DFT results

Q: What does rev-vdW-DF2 give for Tl2SrTe2 (space group P-3m1)?
A: The calculated band gap is 0.86 eV.

Q: What does DFT (r2SCAN) give for TlBiP2Se6 (space group P21)?
A: The calculated band gap is 1.78 eV.
Measurements on TlBiP2Se6 (P21/c) find a band gap of 1.23 eV (powder, 295 K, diffuse reflectance).

Task: estimate the DFT (r2SCAN) result for TiFeSb (space group F-43m).
Answer: calculated band gap 0.00 eV

Task: estimate the hybrid DFT (HSE06) result for stannite copper cadmium germanium selenide (space group I-42m, tetragonal).
Answer: calculated band gap 0.93 eV
Experimentally, it has a band gap of 1.29 eV (300 K).

Task: estimate the hybrid DFT (HSE06) result for Zn2AsBr (space group I-42d, tetragonal).
Answer: calculated band gap 2.20 eV

Q: What does hybrid DFT (HSE06) give for Be2SiS4 (space group I-4, tetragonal)?
A: The calculated band gap is 3.51 eV.

Task: estimate the DFT (r2SCAN) result for V2MoN3 (space group P-6m2, hexagonal).
Answer: calculated band gap 0.00 eV

Task: estimate the DFT (r2SCAN) result for VMoC2 (space group P63/mmc, hexagonal).
Answer: calculated band gap 0.00 eV

Q: What does DFT (PBEsol) give for La3Cu3P4 (space group I-43d, cubic)?
A: The calculated band gap is 0.59 eV.

Task: estimate the hybrid DFT (HSE06) result for KMgAlAs2 (space group P2/m).
Answer: calculated band gap 1.70 eV

Q: What does r2SCAN+rVV10 give for YHf3S6 (space group I41/amd, tetragonal)?
A: The calculated band gap is 0.00 eV.

Q: What does r2SCAN+rVV10 give for HfBeSi (space group P-6m2)?
A: The calculated band gap is 0.00 eV.

Task: estimate the DD-r2SCANH with spin-orbit coupling result for CsLiMg3Bi2Se (space group Aem2).
Answer: calculated band gap 1.68 eV

Q: What does DFT (r2SCAN) give for YAH (yttrium monoaluminate)?
A: The calculated band gap is 4.37 eV.

Task: estimate the HSEsol result for Ga4SnS4 (space group Pa-3).
Answer: calculated band gap 2.80 eV

Task: estimate the DFT (r2SCAN) result for Zr9S2 (space group P21/c).
Answer: calculated band gap 0.00 eV